DFT results

Ru5Ir (No. 187), +2.4% strain along [1-100], no Poisson relaxation; r2SCAN (remark: doubtful: the k-mesh, or the interpolation on it, may be too coarse); DOS within ~0.2 eV of EF 0.790 states/eV per atom
ordered Hg0.5Zn0.5Te (No. 166); r2SCAN; V/N 25.9 Å³/atom
zirconium orthosilicate (ZrSiO4) (No. 216), under biaxial strain of -1.5% in the (110) plane, other dimensions fixed; PBEsol; computed VBM–CBM gap 5.05 eV; vs experiment: unstrained ZrSiO4 (body-centred tetragonal, I41/amd): band gap 6.5 eV (approximate)
TaCuS2 (P63mc); LDA; DOS within ~0.2 eV of EF 0.047 states/eV per atom
ordered Cd0.5Zn0.5Te (No. 8), (001) in-plane biaxial strain of +3%; MACE-MPA-0+D3(BJ) (machine-learned potential); V/N 32.6 Å³/atom
MoS2, sheet, +1.5% uniaxial strain in its plane, at right angles to a shortest lattice vector; SCAN; electron affinity 4.52 eV
SbFeO3 (No. 161); PBE; min. optical phonon freq. at Γ (imag. as negative) 47.71 cm-1
CaTiO2Se (No. 156); PBE; V/N 15.1 Å³/atom
Sn2SO, two-dimensional structure, under an in-plane biaxial strain of -2%; SCAN; computed VBM–CBM gap 1.58 eV
Ru5NiGe3Si3 (No. 44), [010] axis strained uniaxially by +2.4%; PBEsol+SOC; DOS within ~0.4 eV of EF 0.425 states/eV per atom
LiAu (P2/m); PBE+D3; DOS within ~0.2 eV of EF 0.277 states/eV per atom
Ni2In3 (No. 164), external pressure of 3 GPa; PBEsol; V/N 16.9 Å³/atom; vs experiment: Ni2In3 (P-3m1) at ambient pressure: volume 17.65 Å³/atom (diffraction)
Li3Cd (No. 225), constrained to the Li3Au lattice; LDA; DOS within ~0.2 eV of EF 0.395 states/eV per atom; average electron speed at the Fermi level 8.192 10⁵ m/s; shear modulus (VRH average) 14.62 GPa; Young's modulus (Voigt–Reuss–Hill average) 39.97 GPa; elastic modulus C11 55.99 GPa; elastic modulus C12 46.77 GPa
Ir3Co5Si8 (No. 8); MACE-MPA-0 (machine-learned potential); shear modulus (VRH average) 79.07 GPa; Young's modulus (Voigt–Reuss–Hill average) 206.6 GPa
CuScW2O8 (No. 3); PBEsol; E_f -2.27 eV per atom
Sc6AlN7 (No. 166); PET-OMAD-S (machine-learned potential); E_f -1.97 eV per atom